Relaxed structures from a DFT study of 2H-MoSe2 (P63/mmc) with Te on 6.25% of the Se sites (2.0×10²¹ cm⁻³); bulk layered crystal, periodic array of neutral dopants, at the undoped r2SCAN+rVV10 lattice

They can include metastable forms, forms that only their symmetry keeps from distorting, and reference structures, such as a clean host or a free molecule. Many lattices were held, and may come from another functional.

A doped cell (Mo8TeSe15), relaxed in r2SCAN+rVV10 on the undoped crystal's lattice:
{"group": "P3m1", "cell": {"a": 6.611, "c": 13.093}, "sites": [["Mo", "1a", 0, 0, 0.2467], ["Mo", "1b", "1/3", "2/3", 0.7528], ["Mo", "3d", 0.333, 0.1665, 0.7534], ["Mo", "3d", 0.5019, 0.0039, 0.2463], ["Se", "1a", 0, 0, 0.6262], ["Se", "1a", 0, 0, 0.8801], ["Se", "1b", "1/3", "2/3", 0.1222], ["Se", "3d", 0.0005, 0.5002, 0.8799], ["Se", "3d", 0.3322, 0.1661, 0.1193], ["Se", "3d", 0.3331, 0.1666, 0.3735], ["Se", "3d", 0.5007, 0.0013, 0.6267], ["Te", "1b", "1/3", "2/3", 0.3901]]}
